Simulation summary

DFT-PBEsol predicts that BaBF₅ (Pmn2₁, no. 31) (+1% (001) biaxial strain) has an energy relative to the unstrained structure of 0.384 meV/atom and an average of the two in-plane principal stresses (tension taken as positive) of 0.847 GPa.
DFT-r2SCAN gives Fe₃Ir₂Ni₅ (P3m1, no. 156) a net magnetization of 1.3 μB per atom.
PBEsol+SOC gives CaPuO₄ (R3̄m, no. 166) (remark: doubtful) a calculated electronic band gap of 0.0 eV.
HSE06@PBE predicts that a sheet of HfSn2S6 has an electron affinity of 5.3 eV.
DFT-HSE06 predicts that cesium tetrathioarsenate (Cs₃AsS₄) (I4̄3m, no. 217) has a calculated electronic band gap of 3.4 eV.
DFT-r2SCAN predicts that ordered Cs₀.₂₅Li₀.₇₅TaS₃ (Im3̄, no. 204) has a median energy of optical transitions of 1.337 eV.
DFT-r2SCAN predicts that Hf4Ag3PdCu4 (Amm2) has an electronic density of states near the Fermi level (within about 0.4 eV) of 0.419 states/eV per atom and a configurational energy (I4mm ordering taken as zero) of -1.396 meV/atom.
DFT-PBEsol predicts that TaMo₂W₃Al₂ (C2, no. 5) has an electronic density of states near the Fermi level (within about 0.2 eV) of 0.301 states/eV per atom.
DFT-PBEsol predicts that germanium diarsenide (GeAs₂) (Pa3̄, no. 205) has a calculated electronic band gap of 0.0 eV. Measurements on GeAs2 (Pbam) find a band gap of 1.06 eV.
DFT-HSE06 predicts that IrPtNi₃Al₅ (P4mm, no. 99) has a calculated electronic band gap of 0.0 eV.
AM05 predicts that ordered Mg₀.₅Zn₀.₅S (P3m1, no. 156) has an enthalpy of formation of -1.0 eV atom⁻¹.
PBEsol+D3(BJ) gives carbon diselenide (CSe₂) (Pa3̄, no. 205) (under 1 GPa) a calculated minimum direct band gap of 2.612 eV.